Calculated properties

Within SevenNet-0 (machine-learned potential), rhombohedral Ga7P5Sb2 [R3m, no. 160] is found to have an atomic volume of 22.9 A^3/atom.
monoclinic ordered Sn0.375Ge0.625S [Cm, no. 8] was studied in r2SCAN-L (remark: doubtful: it includes the strain energy of another functional's geometry), where its ΔEf equals -0.27 eV per atom.
Within AM05, MgPb3S3Se [R3m] (+3% biaxial strain in the (0001) plane) is found to have an atomic volume of 25.2 A^3/atom.
trigonal AlAsSiS [P3m1, no. 156] (+1% isotropic strain within the (0001) plane) was studied in r2SCAN+D3(BJ), where its harmonic average of the effective mass of holes over crystal directions equals 0.480 m_e, its median photon energy hν for optical transitions equals 5.101 eV, its strain energy equals 2.157 meV atom⁻¹ and its average in-plane stress (tensile positive) equals 1.549 GPa.
Within r2SCAN0, trigonal ordered Rb0.5Na2.5As [P3m1, no. 156] is found to have an atomic volume of 28.0 A^3/atom.
β-V2Mn2O7 (-2.4% isotropic strain within the (001) plane) was studied in HSE, where its largest on-site spin moment equals 4.351 μ_B, its strain energy equals 4.738 meV atom⁻¹ and its average in-plane stress (tensile positive) equals -2.446 GPa. Experimentally, unstrained V2Mn2O7 (alpha, triclinic, P-1) has an ordered moment of 5.19 μB (single crystal, for Mn, 4 K, single-crystal neutron diffraction refinement).
Fe2CoPd8 [C2/m] was studied in GGA-PBEsol, where its net spin moment equals 0.98 μB per atom.
Within r2SCAN+rVV10, rhombohedral Si7C5Ge2 [R3m, no. 160] (4 GPa) is found to have a relative volume change of -4.261 %.
orthorhombic Ta2NiO6 [Cmmm, no. 65] was studied in r²SCAN (remark: not the ground state), where its largest on-site spin moment equals 1.670 μ_B. As measured, Ta2NiO6 (P42/mnm) has an ordered moment of 1.93 μB (for Ni, at 2 K, by neutron diffraction, on a powder).
tetragonal CSi3 [P-4m2, no. 115] was studied in GGA-PBEsol, where its ΔEf equals 0.24 eV per atom.
orthorhombic Nb3C4 [Immm, no. 71] was studied in HSE (remark: without LO-TO splitting), where its ω_max(Γ) equals 1394 cm^-1.
Within r²SCAN, rhombohedral MnAl4CuSe8 [R3m, no. 160] is found to have a net spin moment of 0.29 μB per atom.
orthorhombic CdLi2GeSe2Te2 [Fmm2, no. 42] was studied in GGA-PBEsol, where its atomic volume equals 26.9 A^3/atom.
Within r2SCAN+D3(BJ), monoclinic Si2HCl5 [P21/c, no. 14] (0.5 GPa) is found to have a computed lowest direct bandgap of 5.233 eV.
triclinic Cr3Mo3W6C7N5 [P1, no. 1] was studied in r²SCAN, where its unit-cell parameter a equals 4.924 Å, its b equals 4.925 Å, its lattice parameter c equals 11.15 Å, its density equals 12.06 g cm⁻³, its mean nearest-neighbour (NN) spacing equals 2.112 Å and its minimum first-shell distance around W equals 2.137 Å.
Within rigid-ion Morse (force field), LiNbO3-type SnZnO3 (+1.5% isotropic strain within the (11-20) plane) is found to have a strain energy of 5.074 meV atom⁻¹ and an average in-plane stress (tensile positive) of 4.810 GPa.
Ga3Al5As8 [Cm] was studied in r²SCAN, where its atomic volume equals 22.8 A^3/atom.
Within PET-OMAD-S (machine-learned potential), tetragonal Mg4BeSe5 [I-4, no. 82] is found to have an atomic volume of 24.0 A^3/atom.
trigonal Sn3In3Pd4 [P3m1, no. 156] was studied in GGA-PBEsol, where its ΔEf equals -0.44 eV per atom.
orthorhombic Zr2HfC2 [Immm, no. 71] was studied in GGA-PBEsol, where its bulk modulus equals 175 GPa.
Within r²SCAN, tetragonal Ni2Pt3Co2 [I4mm, no. 107] (uniaxial strain ∥ [110]: +2.4%, transverse dimensions constant) is found to have a net spin moment of 0.95 μB per atom.
Within HSE06+D3(BJ), tetragonal Bi2OS2 [P4/nmm, no. 129] is found to have an elastic stiffness coefficient c13 of 39.44 GPa, an elastic stiffness coefficient c33 of 94.98 GPa, an elastic stiffness coefficient c44 of 18.55 GPa and a Poisson's ratio (Voigt–Reuss–Hill average) of 0.301.
Within SevenNet-0 (machine-learned potential), rhombohedral SnBaO3 [R-3m, no. 166] is found to have an atomic volume of 16.1 A^3/atom. In the lab, SnBaO3 (Pm-3m) shows a volume of 13.87 Å³/atom (diffraction).
NaMgAsO4 [I-4] was studied in SevenNet-0 (machine-learned potential), where its atomic volume equals 15.9 A^3/atom.